{"formula": "SnGeSi10", "sg": "Cm", "case": "-1% biaxial strain in the (100) plane", "xc": "r²SCAN", "length of lattice vector a [Å]": 6.812, "length of lattice vector b [Å]": 11.65, "unit-cell edge length c [Å]": 6.726, "ρ [g cm⁻³]": 3.112, "nearest-neighbor distance averaged over all atoms [Å]": 2.357, "shortest Sn–neighbor distance in the first coordination shell [Å]": 2.530}
{"formula": "CsKMoF6", "sg": "F-43m", "case": "+0.8% uniaxial strain along [111]", "xc": "LDA", "length of lattice vector a [Å]": 8.469, "ρ [g cm⁻³]": 4.177, "nearest-neighbor distance averaged over all atoms [Å]": 2.176, "shortest F–neighbor distance in the first coordination shell [Å]": 1.944, "longest F–X distance (X = first-shell neighbor) [Å]": 1.944, "mean ε_trans [%]": -0.281}
{"formula": "potassium cobalt oxide K5CoO4", "sg": "No. 31", "xc": "PBE+U", "length of lattice vector a [Å]": 8.279, "length of lattice vector b [Å]": 7.065, "unit-cell edge length c [Å]": 6.848}
{"formula": "natrite (Na2CO3)", "xc": "r²SCAN", "length of lattice vector a [Å]": 8.797, "length of lattice vector b [Å]": 5.278, "unit-cell edge length c [Å]": 5.925, "ρ [g cm⁻³]": 2.629, "nearest-neighbor distance averaged over all atoms [Å]": 1.661, "β (conventional cell) [°]": 103.3, "experiment": "a = 8.92, b = 5.245, c = 6.05 Å (single crystal, 295 K, single-crystal X-ray diffraction, on the paper's own axes), density 2.533 g/cm³ (given as specific gravity)"}
{"formula": "BiSb3Se2Te4", "sg": "No. 8", "case": "+2.25% [010] uniaxial strain", "xc": "PBE+D3(BJ)", "length of lattice vector a [Å]": 19.58, "length of lattice vector b [Å]": 4.313, "unit-cell edge length c [Å]": 7.264, "ρ [g cm⁻³]": 6.794, "nearest-neighbor distance averaged over all atoms [Å]": 2.961, "shortest Sb–neighbor distance in the first coordination shell [Å]": 2.794}
{"formula": "tantalum tungsten molybdenum phosphide TaWMo4P6", "sg": "No. 25", "case": "-1.6% biaxial strain parallel to (010)", "xc": "GGA-PBEsol", "length of lattice vector a [Å]": 3.165, "length of lattice vector b [Å]": 9.716, "unit-cell edge length c [Å]": 5.491, "ρ [g cm⁻³]": 9.190, "nearest-neighbor distance averaged over all atoms [Å]": 2.432, "shortest P–neighbor distance in the first coordination shell [Å]": 2.424}
{"formula": "tantalum molybdenum nitride TaMo3N4", "sg": "No. 10", "case": "+1.5% [001] uniaxial strain", "xc": "r²SCAN", "length of lattice vector a [Å]": 4.931, "length of lattice vector b [Å]": 2.874, "unit-cell edge length c [Å]": 5.806, "ρ [g cm⁻³]": 10.59, "nearest-neighbor distance averaged over all atoms [Å]": 2.193, "shortest Ta–neighbor distance in the first coordination shell [Å]": 2.196}
{"formula": "MoSiC2", "sg": "P3m1", "case": "+2.4% biaxial strain in the (0001) plane", "xc": "GGA-PBE", "length of lattice vector a [Å]": 3.193, "unit-cell edge length c [Å]": 5.503, "ρ [g cm⁻³]": 5.060, "nearest-neighbor distance averaged over all atoms [Å]": 1.960, "shortest C–neighbor distance in the first coordination shell [Å]": 1.927, "longest C–X distance (X = first-shell neighbor) [Å]": 2.113}
{"formula": "indium gallium aluminum arsenide InGaAlAs3", "sg": "No. 25", "case": "+1.5% [001] uniaxial strain", "xc": "GGA-PBEsol", "length of lattice vector a [Å]": 4.089, "length of lattice vector b [Å]": 12.28, "unit-cell edge length c [Å]": 5.897, "ρ [g cm⁻³]": 4.892, "nearest-neighbor distance averaged over all atoms [Å]": 2.492, "shortest As–neighbor distance in the first coordination shell [Å]": 2.458}
{"formula": "HfSeTe", "sg": "No. 187", "case": "-1% biaxial strain parallel to (0001)", "xc": "rev-vdW-DF2", "length of lattice vector a [Å]": 3.705, "unit-cell edge length c [Å]": 13.60, "ρ [g cm⁻³]": 7.909, "nearest-neighbor distance averaged over all atoms [Å]": 2.792, "shortest Hf–neighbor distance in the first coordination shell [Å]": 2.711, "longest Hf–X distance (X = first-shell neighbor) [Å]": 2.872}
{"formula": "SnSSe", "sg": "No. 8", "xc": "PBE+D3(BJ)", "length of lattice vector a [Å]": 13.59, "length of lattice vector b [Å]": 3.759, "unit-cell edge length c [Å]": 8.754, "ρ [g cm⁻³]": 5.267, "nearest-neighbor distance averaged over all atoms [Å]": 2.625, "β (conventional cell) [°]": 103.6}
{"formula": "Chevrel phase Mo6FeSe8", "sg": "R-3", "xc": "GGA-PBE", "length of lattice vector a [Å]": 9.716, "unit-cell edge length c [Å]": 11.13, "ρ [g cm⁻³]": 6.919, "nearest-neighbor distance averaged over all atoms [Å]": 2.524}
{"formula": "lithium nickel tungsten oxide Li2NiW2O8", "sg": "No. 2", "case": "-1% biaxial strain parallel to (010)", "xc": "GGA-PBE", "length of lattice vector a [Å]": 4.905, "length of lattice vector b [Å]": 5.644, "unit-cell edge length c [Å]": 5.826, "ρ [g cm⁻³]": 6.941, "nearest-neighbor distance averaged over all atoms [Å]": 1.888, "shortest W–neighbor distance in the first coordination shell [Å]": 1.791, "experiment": "Li2NiW2O8 (P-1): a = 4.903, b = 5.597, c = 5.836 Å (powder XRD, on the paper's own axes)"}
{"formula": "calcium nitride Ca2N", "sg": "No. 166", "xc": "PBE+D3(BJ)", "length of lattice vector a [Å]": 3.567, "unit-cell edge length c [Å]": 18.79, "ρ [g cm⁻³]": 2.265, "nearest-neighbor distance averaged over all atoms [Å]": 2.412, "experiment": "a = 3.638 Å (anti-CdCl2 type)"}
{"formula": "BaYMn2O5", "sg": "P4/mmm", "case": "-1.2% uniaxial strain along [001]", "xc": "GGA-PBEsol", "remark": "not the ground state", "length of lattice vector a [Å]": 3.870, "unit-cell edge length c [Å]": 7.295, "ρ [g cm⁻³]": 6.325, "nearest-neighbor distance averaged over all atoms [Å]": 2.093, "shortest Mn–neighbor distance in the first coordination shell [Å]": 1.945, "longest Mn–X distance (X = first-shell neighbor) [Å]": 2.022}
{"formula": "indium vanadium carbide InVC2", "sg": "No. 156", "xc": "GGA-PBE", "length of lattice vector a [Å]": 3.507, "unit-cell edge length c [Å]": 10.54, "ρ [g cm⁻³]": 5.614, "nearest-neighbor distance averaged over all atoms [Å]": 1.997, "shortest C–neighbor distance in the first coordination shell [Å]": 1.830, "longest C–X distance (X = first-shell neighbor) [Å]": 2.218}
{"formula": "SnGeSi2O8", "sg": "No. 10", "xc": "GGA-PBE", "length of lattice vector a [Å]": 4.435, "length of lattice vector b [Å]": 2.889, "unit-cell edge length c [Å]": 8.924, "ρ [g cm⁻³]": 5.454, "nearest-neighbor distance averaged over all atoms [Å]": 1.839, "β (conventional cell) [°]": 90.96}
{"formula": "TaNbW2O8", "sg": "Cmm2", "xc": "r²SCAN", "length of lattice vector a [Å]": 6.971, "length of lattice vector b [Å]": 6.984, "unit-cell edge length c [Å]": 5.689, "ρ [g cm⁻³]": 9.227, "nearest-neighbor distance averaged over all atoms [Å]": 1.996, "shortest O–neighbor distance in the first coordination shell [Å]": 1.931}
{"formula": "vanadium chromium silicide V3CrSi3", "sg": "No. 12", "xc": "GGA-PBE", "length of lattice vector a [Å]": 14.51, "length of lattice vector b [Å]": 3.044, "unit-cell edge length c [Å]": 8.504, "β (conventional cell) [°]": 96.20}
{"formula": "Sn3SiGe4", "sg": "P-43m", "xc": "GGA-PBEsol", "length of lattice vector a [Å]": 5.963, "ρ [g cm⁻³]": 5.283, "nearest-neighbor distance averaged over all atoms [Å]": 2.517, "shortest Si–neighbor distance in the first coordination shell [Å]": 2.449, "longest Si–X distance (X = first-shell neighbor) [Å]": 2.449}
{"formula": "Bi2Br3I3", "case": "sheet, +1.2% uniaxial strain in its plane, at right angles to a shortest lattice vector", "xc": "GGA-PBE", "length of lattice vector a [Å]": 7.558, "length of lattice vector b [Å]": 13.34, "nearest-neighbor distance averaged over all atoms [Å]": 2.973, "out-of-plane distance between the outermost atoms [Å]": 3.759, "shortest Br–neighbor distance in the first coordination shell [Å]": 2.895, "longest Br–X distance (X = first-shell neighbor) [Å]": 2.945}
{"formula": "GeBi2Sb2Te7", "sg": "No. 164", "case": "-3% [11-20] uniaxial strain", "xc": "rev-vdW-DF2", "length of lattice vector a [Å]": 4.335, "unit-cell edge length c [Å]": 24.15, "ρ [g cm⁻³]": 7.010, "nearest-neighbor distance averaged over all atoms [Å]": 3.041, "shortest Sb–neighbor distance in the first coordination shell [Å]": 3.010, "longest Sb–X distance (X = first-shell neighbor) [Å]": 3.194}
{"formula": "manganese cobalt nitride Mn2Co2N", "sg": "No. 65", "xc": "GGA-PBE", "length of lattice vector a [Å]": 5.720, "length of lattice vector b [Å]": 6.473, "unit-cell edge length c [Å]": 2.807, "ρ [g cm⁻³]": 7.726, "nearest-neighbor distance averaged over all atoms [Å]": 1.908}
{"formula": "Ge6SeTe5", "sg": "No. 8", "case": "-1% biaxial strain parallel to (001)", "xc": "r²SCAN", "length of lattice vector a [Å]": 7.661, "length of lattice vector b [Å]": 4.109, "unit-cell edge length c [Å]": 20.60, "ρ [g cm⁻³]": 5.912, "nearest-neighbor distance averaged over all atoms [Å]": 2.757, "shortest Ge–neighbor distance in the first coordination shell [Å]": 2.619}
{"formula": "Sc-Mn-Ni-In compound ScMnNi4In2", "sg": "No. 166", "case": "+0.75% biaxial strain parallel to (0001)", "xc": "GGA-PBE", "length of lattice vector a [Å]": 4.399, "unit-cell edge length c [Å]": 21.30, "ρ [g cm⁻³]": 7.875, "nearest-neighbor distance averaged over all atoms [Å]": 2.608, "shortest Ni–neighbor distance in the first coordination shell [Å]": 2.578, "longest Ni–X distance (X = first-shell neighbor) [Å]": 3.199}
{"formula": "ordered SnS1.25Se0.75", "sg": "No. 160", "case": "+1.6% biaxial strain parallel to (0001)", "xc": "LDA", "length of lattice vector a [Å]": 7.475, "unit-cell edge length c [Å]": 18.06, "ρ [g cm⁻³]": 4.971, "nearest-neighbor distance averaged over all atoms [Å]": 2.601, "shortest S–neighbor distance in the first coordination shell [Å]": 2.559, "longest S–X distance (X = first-shell neighbor) [Å]": 2.599}
{"formula": "4H-ZnS", "sg": "P63mc", "xc": "GGA-PBEsol", "length of lattice vector a [Å]": 3.787, "unit-cell edge length c [Å]": 12.40, "ρ [g cm⁻³]": 4.204, "nearest-neighbor distance averaged over all atoms [Å]": 2.320, "experiment": "a = 3.81, c = 12.45 Å (4H); ZnS (phase not stated): density 4.088 g/cm³ (single crystal, 300 K)"}
{"formula": "ordered Cd0.5Hg0.5S", "sg": "No. 160", "case": "-2.4% biaxial strain parallel to (0001)", "xc": "r²SCAN", "length of lattice vector a [Å]": 4.084, "unit-cell edge length c [Å]": 20.90, "ρ [g cm⁻³]": 6.224, "nearest-neighbor distance averaged over all atoms [Å]": 2.533, "shortest S–neighbor distance in the first coordination shell [Å]": 2.529, "longest S–X distance (X = first-shell neighbor) [Å]": 2.553}
{"formula": "HfSn3Se8", "sg": "P-3m1", "case": "-3.6% biaxial strain in the (0001) plane", "xc": "PBE+D3(BJ)", "length of lattice vector a [Å]": 7.362, "unit-cell edge length c [Å]": 6.223, "ρ [g cm⁻³]": 6.630, "nearest-neighbor distance averaged over all atoms [Å]": 2.669, "shortest Sn–neighbor distance in the first coordination shell [Å]": 2.677, "longest Sn–X distance (X = first-shell neighbor) [Å]": 2.711}
{"formula": "Hf2Zr2C3N", "sg": "R-3m", "case": "+0.8% biaxial strain in the (10-10) plane", "xc": "GGA-PBE", "length of lattice vector a [Å]": 3.290, "unit-cell edge length c [Å]": 32.44, "ρ [g cm⁻³]": 9.598, "nearest-neighbor distance averaged over all atoms [Å]": 2.310, "shortest Hf–neighbor distance in the first coordination shell [Å]": 2.314, "longest Hf–X distance (X = first-shell neighbor) [Å]": 2.365}
{"formula": "In5As2Sb3", "sg": "R3m", "case": "at 0.5 GPa", "xc": "GGA-PBE", "length of lattice vector a [Å]": 4.555, "unit-cell edge length c [Å]": 55.64, "ρ [g cm⁻³]": 5.426, "nearest-neighbor distance averaged over all atoms [Å]": 2.755, "shortest Sb–neighbor distance in the first coordination shell [Å]": 2.820, "longest Sb–X distance (X = first-shell neighbor) [Å]": 2.873}
{"formula": "MnFeP2S6", "sg": "C2", "case": "+0.75% uniaxial strain along [010]", "xc": "rev-vdW-DF2", "length of lattice vector a [Å]": 5.890, "length of lattice vector b [Å]": 10.29, "unit-cell edge length c [Å]": 6.582, "ρ [g cm⁻³]": 3.180, "nearest-neighbor distance averaged over all atoms [Å]": 2.143, "shortest S–neighbor distance in the first coordination shell [Å]": 2.052}